RhBi3 [Pnma]
functional: r2SCAN+D4
magnetic moment: 0.00 Bohr magnetons per atom

Na2MnCl4 [Pbam, orthorhombic]
functional: r2SCAN+rVV10
magnetic moment: 0.00 Bohr magnetons per atom

RbKSe [F-43m, cubic]
functional: r2SCAN+rVV10
magnetic moment: 0.00 Bohr magnetons per atom

Ba2CoTi2O7 [C2/c, monoclinic]
functional: r2SCAN+U
magnetic moment: 0.00 Bohr magnetons per atom

Ni4O5 [C2/m, monoclinic]
functional: PBE+U
remark: the magnetic order is undecided
magnetic moment: 0.00 Bohr magnetons per atom

SrLaF4 [P4/mmm, tetragonal]
functional: r2SCAN
magnetic moment: 0.16 Bohr magnetons per atom

KVBr3 [Pnma, orthorhombic]
functional: r2SCAN
magnetic moment: 0.00 Bohr magnetons per atom

NaPtPb [Pnma, orthorhombic]
functional: r2SCAN
magnetic moment: 0.00 Bohr magnetons per atom

Co4As3S5 [R3, rhombohedral]
functional: r2SCAN
magnetic moment: 0.08 Bohr magnetons per atom

CaLu2Te4 [R-3m, rhombohedral]
functional: PBE
magnetic moment: 0.00 Bohr magnetons per atom

Rb3MnH5 [I4/mcm, tetragonal]
functional: r2SCAN+rVV10
magnetic moment: 0.00 Bohr magnetons per atom

CaAu2Al [R-3m]
functional: r2SCAN
magnetic moment: 0.00 Bohr magnetons per atom

half-Heusler TiCoSb [F-43m]
functional: r2SCAN
magnetic moment: 0.00 Bohr magnetons per atom

Ni2MnIn [I4/mmm, tetragonal]
functional: r2SCAN
magnetic moment: 1.23 Bohr magnetons per atom
lab value: Ni2MnIn (Fm-3m): saturation moment per atom = 1.085 μB (low-temperature magnetization)

LaCo2 [I41/amd]
functional: r2SCAN
magnetic moment: 0.78 Bohr magnetons per atom

La2NiRhO6 [P2_1/c, monoclinic]
functional: r2SCAN
remark: the magnetic order is undecided
magnetic moment: 0.30 Bohr magnetons per atom

Mn2Al2Si [P4/nmm]
functional: r2SCAN
remark: the magnetic order is undecided
magnetic moment: 0.99 Bohr magnetons per atom

GeB2O5 [C222_1, orthorhombic]
functional: PBE
magnetic moment: 0.00 Bohr magnetons per atom

TaW4IrB2 [I4/mcm, tetragonal]
functional: PBE
magnetic moment: 0.00 Bohr magnetons per atom

tetragonal BaTiO3
functional: PBE
magnetic moment: 0.00 Bohr magnetons per atom

MgReO4 [P2/c, monoclinic]
functional: r2SCAN
magnetic moment: 0.17 Bohr magnetons per atom

KFeO2 [R-3m, rhombohedral]
functional: r2SCAN
magnetic moment: 0.00 Bohr magnetons per atom

Zr3N3I2 [Immm, orthorhombic]
functional: r2SCAN+rVV10
magnetic moment: 0.00 Bohr magnetons per atom

K3Fe2F7 [I4/mmm, tetragonal]
functional: r2SCAN
magnetic moment: 0.00 Bohr magnetons per atom

CaNiRh [P4_122, tetragonal]
functional: r2SCAN
magnetic moment: 0.00 Bohr magnetons per atom

Ba2ScOsO6 [R-3m, rhombohedral]
functional: r2SCAN
magnetic moment: 0.00 Bohr magnetons per atom

Tl4SnSe3S [Cc]
functional: r2SCAN+rVV10
magnetic moment: 0.00 Bohr magnetons per atom

Li6Mo2O9 [R-3m, rhombohedral]
functional: r2SCAN
magnetic moment: 0.00 Bohr magnetons per atom

Fe5F12 [C2/m]
functional: PBE
magnetic moment: 0.00 Bohr magnetons per atom

half-Heusler ZrRhSb
functional: r2SCAN
magnetic moment: 0.00 Bohr magnetons per atom

NiRh2IrAl4 [P4/mmm, tetragonal]
functional: r2SCAN
magnetic moment: 0.00 Bohr magnetons per atom

Li2SnSe3 [Cc, monoclinic]
functional: r2SCAN+rVV10
magnetic moment: 0.00 Bohr magnetons per atom